Simulation summary

Compound, Symmetry, System, Method, Remark, Result, observed
Ga5P3Sb2, I-4m2, -, r2SCAN, -, "C13 48.50 GPa; C33 113.1 GPa; C44 54.22 GPa; Poisson's ratio (Hill) 0.236; empirically predicted hardness HV 6.765 GPa; speed of sound (longitudinal, polycrystalline) 5.168 km/s", -
In2ZnSe4, P-42m, under biaxial strain of +1% in the (001) plane, optB88-vdW+U, -, V/N 27.8 Å³ per atom, unstrained In2ZnSe4 (I-4): volume = 26.60 Å³/atom (diffraction)
ScBaGeF, P4/nmm, -, PBEsol, -, theoretical minimum direct energy gap 0.545 eV, -
AlNi2Mg, P4/mmm, "ε_[110] = +0.75%, uniaxial", r2SCAN, -, a-axis lattice constant 2.896 Å; unit-cell parameter c 6.088 Å; mass density 5.486 g/cm3; average nearest-neighbor distance ⟨dNN⟩ 2.502 Å; minimum first-shell distance around Mg 2.647 Å; longest center-to-vertex distance in the Mg coordination polyhedron 3.044 Å, -
Ti2S, P63/mmc, lattice fixed to that of Hf2S, HSE06, -, electronic density of states near the Fermi level (within about 0.2 eV) 0.590 states/eV per atom, -
ScLi2CsBr6, R-3, -, r²SCAN+D3(BJ), doubtful, directionally averaged hole effective mass (harmonic mean) 1.104 m_e, -
Ti2ZnSn, P4/mmm, -, PBEsol, -, bulk elastic modulus 120 GPa, -
RhAgS2, P-3m1, lattice fixed to that of NaRhS2, r2SCAN, -, average nearest-neighbor distance ⟨dNN⟩ 2.521 Å; avg. NN distance at the Ag site (8 neighbors) 2.926 Å, -
Ti2CAs, P63/mmc, -, SevenNet-0 (machine-learned potential), -, V/N 13.5 Å³ per atom, -
hexagonal GaInO3, P63/mmc, under biaxial strain of -0.8% in the (11-20) plane, r2SCAN, -, ε⊥ (normal to the (11-20) plane) 0.843 %, -
cubic Mg2Si, -, "ε_[111] = -1%, uniaxial", r2SCAN, -, V/N 21.0 Å³ per atom, unstrained Mg2Si (Fm-3m): volume = 21.22 Å³/atom (diffraction)
Sn, P21/m, -, PET-OMat-S (machine-learned potential), -, V/N 38.1 Å³ per atom, Sn (I41/amd): volume = 27.05 Å³/atom (diffraction)
HgMg3Te4, P-43m, "uniaxial strain ∥ [001]: +3%, transverse dimensions constant", PBEsol, without LO-TO splitting, top zone-centre optical mode 257 cm⁻¹, -
Al2Se2Te, I41md, -4.5% uniaxial strain along [100], PET-OMAD-S (machine-learned potential), -, E_strain 9.204 meV/atom; axial stress under uniaxial loading (tensile positive) -2.348 GPa, -
AlCu2Pt, P2/m, -, r²SCAN+SOC, -, formation energy from the elements -0.43 eV/atom, -
GaInB2N4, R3m, -, PET-MAD-S 1.6 (machine-learned potential), -, lowest zone-center optical phonon frequency (negative if imaginary) 72.86 cm⁻¹, -